Calculations on GaAl3C2O2 (space group Fmm2, #42) with GGA-PBEsol (remark: doubtful) yield a static dielectric constant ε0 of 12.8.
With r2SCAN meta-GGA, we obtain for Al3GaN3P (space group Amm2, #38) (at 5 GPa) a volume per atom of 12.4 Å³/atom.
Calculations on ZnCu2SiS4 (space group Pc, #7) (biaxially strained by +1.2% in the (100) plane) with r2SCAN meta-GGA (remark: without LO-TO splitting) yield a highest-frequency Γ mode without LO–TO splitting of 503 cm⁻¹.
Calculations on HfSnSe2Te2 (space group P-3m1) (-2.4% uniaxial strain along [0001]) with HSE06+D3(BJ) yield a density of states within about 0.2 eV of the Fermi energy of 0.124 states/eV per atom.
With PET-OMat-S (machine-learned potential), we obtain for Zr4GeC2S (space group P-6m2, #187) (remark: without LO-TO splitting) a highest-frequency Γ mode without LO–TO splitting of 553 cm⁻¹.
With r2SCAN meta-GGA, we obtain for chalcopyrite ZnGeAs2 (at 2 GPa) a unit-cell edge length a of 5.623 angstrom, a unit cell dimension c of 11.10 angstrom, a density ρ of 5.449 g cm⁻³, a mean nearest-neighbor separation of 2.423 angstrom and a Ge-site bond length averaged over the 4 nearest neighbours of 2.423 angstrom. Measurements on ZnGeAs2 (I-42d) at ambient pressure find a = 5.671, c = 11.153 Å (experimental value quoted from earlier work). Measurements on ZnGeAs2 (chalcopyrite, I-42d) at ambient pressure find a density of 5.32 g/cm³.
With r2SCAN+SOC, we obtain for Al3GaAsSb3 (space group P3m1, #156) (uniaxially strained by +1.2% along [0001]) a volume per atom of 28.0 Å³/atom.
With r2SCAN meta-GGA, we obtain for AlGaB2N4 (space group Amm2, #38) (biaxially strained by -0.75% in the (001) plane) an E(ε) − E(0) of 1.619 meV per atom and a mean biaxial stress (tension positive) of -3.827 GPa.
Calculations on Bi2Sc6PS3 (space group C2/m, #12) with LDA (VWN) yield a calculated energy gap of 0.00 eV.
Calculations on Zn2Pd4Mg3 (space group P-3m1, #164) with PET-MAD-S 1.6 (machine-learned potential) yield a lowest optical-branch frequency at the BZ center (negative for an imaginary mode) of 69.98 cm⁻¹.
With GGA-PBEsol, we obtain for Sc2Zr2Cd (space group I4/mmm) a single-crystal elastic constant C33 of 107.1 GPa, a single-crystal elastic constant C44 of 55.98 GPa, an orientationally averaged unscreened plasma frequency of 3.263 eV, an in-plane Drude plasma frequency of 3.638 eV, a Drude ħω_p (c-axis component) of 2.337 eV and a ρ0λ averaged over transport directions of 15.81 10⁻¹⁶ Ω m².
Calculations on Cd5OTe4 (space group I-4m2) with GGA-PBEsol yield a volume per atom of 29.2 Å³/atom.
With HSE06 hybrid DFT, we obtain for RuAsP (space group Pmn21, #31) (biaxially strained by +3% in the (001) plane) a calculated energy gap of 0.84 eV. In experiments on unstrained RuAsP (phase not stated), the optical gap is 0.8 eV (298 K, approximate, sintered powder, diffuse reflectance).
Calculations on CsCl3 (space group R-3m, #166) with HISS (remark: without LO-TO splitting) yield a highest-frequency Γ mode without LO–TO splitting of 293 cm⁻¹.
With r2SCAN meta-GGA, we obtain for CdRb2Cs2P2 (space group R-3m, #166) a harmonic average of the effective mass of holes over crystal directions of 1.408 m_0.
With GGA-PBEsol, we obtain for CuRuMo2 (space group Fm-3m, #225) a lowest optical-branch frequency at the BZ center (negative for an imaginary mode) of -123.0 cm⁻¹.
Calculations on BiMgSbF12 (space group P1, #1) with r2SCAN+D3(BJ) yield a calculated energy gap of 3.54 eV.
Calculations on wolframite-type TaGaO4 (biaxially strained by +2.4% in the (001) plane) with r2SCAN meta-GGA yield a calculated smallest direct gap of 4.184 eV.
Calculations on Pt (space group Fm-3m) (+3% uniaxial strain along [001], other dimensions held) with r2SCAN meta-GGA yield a resistivity ρ at 300 K of 12.5 μΩ·cm. As measured, unstrained Pt (Fm-3m) has a resistivity of 10.5 μΩ cm (bulk value).
With r2SCAN+SOC, we obtain for GaRuY (space group P-6m2, #187) a density of states within about 0.2 eV of the Fermi energy of 0.617 states/eV per atom and an average Fermi velocity of 5.042 10⁵ m/s.
Calculations on BaCdSn (space group Imm2) with GGA-PBEsol (remark: doubtful) yield a resistivity ρ at 300 K of 68.1 μΩ·cm.
With PET-OMat-S (machine-learned potential), we obtain for BiSc4Sb3Se4 (space group I4mm, #107) a G_Hill of 33.29 GPa, a Young's modulus (Voigt–Reuss–Hill average) of 82.59 GPa, a maximum zone-centre phonon frequency ω_max of the modelled cell of 230.0 cm⁻¹, an enthalpy of mixing ΔH_mix from the P4/nmm end members ScSbSe and ScBiSe of 1.352 meV per atom, a VRH Poisson's ratio of 0.240 and a polycrystalline P-wave velocity of 4.034 km s⁻¹.
With MACE-MPA-0 (machine-learned potential), we obtain for ordered In0.4Al0.6P (space group R-3m, #166) a G_Hill of 46.50 GPa, a Young's modulus (Voigt–Reuss–Hill average) of 120.6 GPa, a single-crystal elastic constant C11 of 160.8 GPa, a single-crystal elastic constant C12 of 64.94 GPa, a single-crystal elastic constant C13 of 71.54 GPa and a single-crystal elastic constant C33 of 154.0 GPa.
With r2SCAN meta-GGA, we obtain for Ni2LaP2 (space group I4/mmm, #139) a density of states within about 0.2 eV of the Fermi energy of 0.398 states/eV per atom.
With DFT-LDA, we obtain for wurtzite BAs (space group P63mc, #186) (uniaxial [0001] strain of -4.5%, laterally clamped) a calculated smallest direct gap of 1.848 eV. As measured, unstrained BAs (zinc blende, F-43m) has a smallest direct gap of 4.12 eV (300 K, spectroscopic ellipsometry).
With rev-vdW-DF2, we obtain for FrRbAg2Te2 (space group P-3m1) (+2.25% shear strain between [11-20] and [1-100]) an E(ε) − E(0) of 0.979 meV per atom and a σ_shear of 0.387 GPa.
Calculations on InHgMoF6 (space group P312, #149) with DFT-LDA (remark: doubtful: it relaxed to a cell whose proportions differ from the given one's by over 8%) yield a volume per atom of 17.8 Å³/atom.
Calculations on InAgCu3 (space group Cm, #8) (at 10 GPa) with DFT-LDA yield a calculated energy gap of 0.00 eV.
With r2SCAN meta-GGA, we obtain for HgCd2MgS4 (space group Pm, #6) a formation enthalpy of -0.88 eV atom⁻¹.
Calculations on PdCaO3 (space group P63mc, #186) (lattice parameters set to BaPdO3 values) with GGA-PBEsol yield a calculated energy gap of 1.51 eV.
Calculations on NbWIr6 (space group P-6m2) with HSE06 hybrid DFT (remark: without LO-TO splitting) yield a highest-frequency Γ mode without LO–TO splitting of 218 cm⁻¹.
Calculations on Ba2AuO2Br (space group R-3m) with HSE06 hybrid DFT (remark: doubtful) yield a harmonic average of the effective mass of holes over crystal directions of 4.360 m_0.